First-principles data

Compound; Symmetry; Theory; Remark; Result; measured
LaMgO₅Ta; P4/nmm; r2SCAN meta-GGA; -; "strongest infrared line 357 cm⁻¹; strength of the strongest infrared line 2460 km/mol per formula unit; strength per volume of all the infrared lines 51.21 km/mol per Å³; share of the strongest infrared line in the strength of all 39 %; highest vibration at Γ, without the longitudinal shift 960 cm⁻¹"; -
BaMg₂P₄SrZn₂; P3̄m1; r2SCAN+rVV10; with a line 85% as strong at 336 cm⁻¹; strongest infrared line 220 cm⁻¹; -
MnSiP5; Cm; r2SCAN meta-GGA; -; "strongest infrared line 345 cm⁻¹; strength of the strongest infrared line 1499 km/mol per formula unit; strength per volume of all the infrared lines 38.37 km/mol per Å³; share of the strongest infrared line in the strength of all 37 %; highest vibration at Γ, without the longitudinal shift 531 cm⁻¹"; -
3R-copper indium oxide; -; r2SCAN meta-GGA; -; "strongest infrared line 379 cm⁻¹; strength of the strongest infrared line 1057 km/mol per formula unit; strength per volume of all the infrared lines 31.80 km/mol per Å³; share of the strongest infrared line in the strength of all 61 %; highest vibration at Γ, without the longitudinal shift 671 cm⁻¹"; highest zone-centre phonon = 678 cm⁻¹ (3-layer polytype, powder, Raman)